DFT results

* epsilon-Ti₂N, (110) biaxial strain, ε = -1%: PBEsol lattice constant a 4.890 Å, lattice constant c 2.973 Å, density 5.127 g/cm³, mean distance to the nearest neighbour 2.043 Å, shortest distance from Ti to its first shell of neighbours 2.038 Å, longest distance from Ti to its first shell of neighbours 2.066 Å; vs expt.: unstrained Ti2N (P42/mnm): a = 4.945, c = 3.034 Å (database), density 4.91 g/cm³ (X-ray density)
* rhombohedral AlCuTe₂ (space group R3m): r2SCAN lattice constant a 4.284 Å, lattice constant c 20.80 Å, density 5.212 g/cm³, mean distance to the nearest neighbour 2.570 Å, shortest distance from Cu to its first shell of neighbours 2.538 Å, longest distance from Cu to its first shell of neighbours 2.673 Å; vs expt.: AlCuTe2 (chalcopyrite, I-42d): density 5.5 g/cm³
* ilmenite SnZnO₃, (0001) biaxial strain, ε = +1.5%: r2SCAN lattice constant a 5.379 Å, lattice constant c 13.88 Å, density 6.649 g/cm³, mean distance to the nearest neighbour 2.043 Å, shortest distance from Sn to its first shell of neighbours 2.054 Å, longest distance from Sn to its first shell of neighbours 2.125 Å; vs expt.: unstrained SnZnO3 (ilmenite, R-3): a = 5.284, c = 14.091 Å (powder X-ray diffraction)
* tetragonal AlBAs₂ (space group P4̄m2), +1.6% axial strain in the [001] direction: r2SCAN lattice constant a 3.644 Å, lattice constant c 5.504 Å, density 4.264 g/cm³, mean distance to the nearest neighbour 2.227 Å, shortest distance from B to its first shell of neighbours 2.166 Å, longest distance from B to its first shell of neighbours 2.166 Å
* ZnSe (space group R3m), -2% biaxial strain in the (0001) plane: HSE06 lattice constant a 3.948 Å, lattice constant c 40.05 Å, density 5.320 g/cm³, mean distance to the nearest neighbour 2.441 Å, shortest distance from Se to its first shell of neighbours 2.441 Å, longest distance from Se to its first shell of neighbours 2.466 Å; vs expt.: unstrained ZnSe (F-43m): density 5.27 g/cm³ (300 K)
* AlB2-type ScB2 (space group P6/mmm): PBEsol lattice constant a 3.128 Å, lattice constant c 3.489 Å, density 3.739 g/cm³, mean distance to the nearest neighbour 2.041 Å, shortest distance from Sc to its first shell of neighbours 2.511 Å, longest distance from Sc to its first shell of neighbours 2.511 Å; vs expt.: a = 3.146, c = 3.517 Å (AlB2 type), density 3.67 g/cm³ (hexagonal, theoretical density)
* monoclinic GaIn₆As₃Sb₄ (space group Cm): r2SCAN lattice constant a 19.40 Å, lattice constant b 4.461 Å, lattice constant c 10.89 Å, density 5.579 g/cm³, mean distance to the nearest neighbour 2.674 Å, β of the conventional cell 111.8 °
* orthorhombic Sn₂Si₂CGe₃ (space group Amm2), at 6 GPa: r2SCAN lattice constant a 3.755 Å, lattice constant b 7.780 Å, lattice constant c 11.02 Å, density 5.401 g/cm³, mean distance to the nearest neighbour 2.233 Å, shortest distance from Ge to its first shell of neighbours 2.296 Å